DFT results

[PET-OMat-S (machine-learned potential)] CMn2Si2Ti2 in I4/mmm, No. 139: elastic stiffness c44 = 58.36 GPa, ν_H = 0.277, polycrystalline P-wave velocity = 7.410 km s⁻¹, transverse acoustic velocity v_T in polycrystalline form = 4.117 km s⁻¹, elastic Debye temperature θ_D = 585.1 K
[MACE-MPA-0+D3(BJ) (machine-learned potential)] O12Pb2W2Y2Zn in R-3, No. 148: elastic stiffness c44 = 54.38 GPa, ν_H = 0.322, polycrystalline P-wave velocity = 4.848 km s⁻¹, transverse acoustic velocity v_T in polycrystalline form = 2.486 km s⁻¹, elastic Debye temperature θ_D = 353.8 K
[PET-OMat-S (machine-learned potential)] C2CoLu in P4/nmm, No. 129: elastic stiffness c44 = 72.79 GPa, ν_H = 0.273, polycrystalline P-wave velocity = 5.681 km s⁻¹, transverse acoustic velocity v_T in polycrystalline form = 3.175 km s⁻¹, elastic Debye temperature θ_D = 474.9 K; vs experiment: C2CoLu (orthorhombic CeNiC2-type, Amm2): Debye temperature 444 K (calorimetric, low temperature specific heat)
[MACE-MPA-0+D3(BJ) (machine-learned potential)] Al4Ca2O9Sr in R32, No. 155: elastic stiffness c44 = 20.02 GPa, ν_H = 0.314
[PET-OMat-S (machine-learned potential)] Ni3V2Zn in P4/mmm, No. 123: elastic stiffness c44 = 108.6 GPa, ω_max(Γ) of the simulation cell = 292.1 1/cm, ν_H = 0.304, polycrystalline P-wave velocity = 5.889 km s⁻¹, transverse acoustic velocity v_T in polycrystalline form = 3.123 km s⁻¹, elastic Debye temperature θ_D = 454.9 K
[MACE-MPA-0 (machine-learned potential)] ScMnAu2 in P4/mmm (remark: not the ground state): elastic stiffness c44 = 55.38 GPa, ν_H = 0.378, polycrystalline P-wave velocity = 3.330 km s⁻¹, transverse acoustic velocity v_T in polycrystalline form = 1.474 km s⁻¹, elastic Debye temperature θ_D = 189.3 K
[SevenNet-l3i5 (machine-learned potential)] CrLi2O4Pb in I-42m, No. 121 (remark: doubtful: the cell is unstable against strain in DFT): elastic stiffness c44 = 21.19 GPa, ν_H = 0.342, polycrystalline P-wave velocity = 4.063 km s⁻¹, transverse acoustic velocity v_T in polycrystalline form = 1.992 km s⁻¹, elastic Debye temperature θ_D = 286.6 K
[SevenNet-l3i5 (machine-learned potential)] AuCd6 in R-3, No. 148: elastic stiffness c44 = 4.71 GPa, ν_H = 0.426, polycrystalline P-wave velocity = 2.469 km s⁻¹, transverse acoustic velocity v_T in polycrystalline form = 0.887 km s⁻¹, elastic Debye temperature θ_D = 107.6 K
[PET-OMat-S (machine-learned potential)] MgS4Se4Zn7 in P3m1, No. 156: elastic stiffness c44 = 22.37 GPa, ν_H = 0.304, polycrystalline P-wave velocity = 4.722 km s⁻¹, transverse acoustic velocity v_T in polycrystalline form = 2.503 km s⁻¹, elastic Debye temperature θ_D = 296.0 K
[PET-OMat-S (machine-learned potential)] NiRu9 in P-6m2, No. 187: elastic stiffness c44 = 135.8 GPa, ν_H = 0.262, polycrystalline P-wave velocity = 6.441 km s⁻¹, transverse acoustic velocity v_T in polycrystalline form = 3.656 km s⁻¹, elastic Debye temperature θ_D = 507.8 K
[PET-MAD-S 1.6 (machine-learned potential)] AlAuV2 in I4/mmm, No. 139: elastic stiffness c44 = 108.0 GPa, ν_H = 0.298
[HSE06] LaAgSb in P63/mmc: elastic stiffness c44 = 46.42 GPa, ν_H = 0.251, polycrystalline P-wave velocity = 3.904 km s⁻¹, transverse acoustic velocity v_T in polycrystalline form = 2.250 km s⁻¹, elastic Debye temperature θ_D = 247.6 K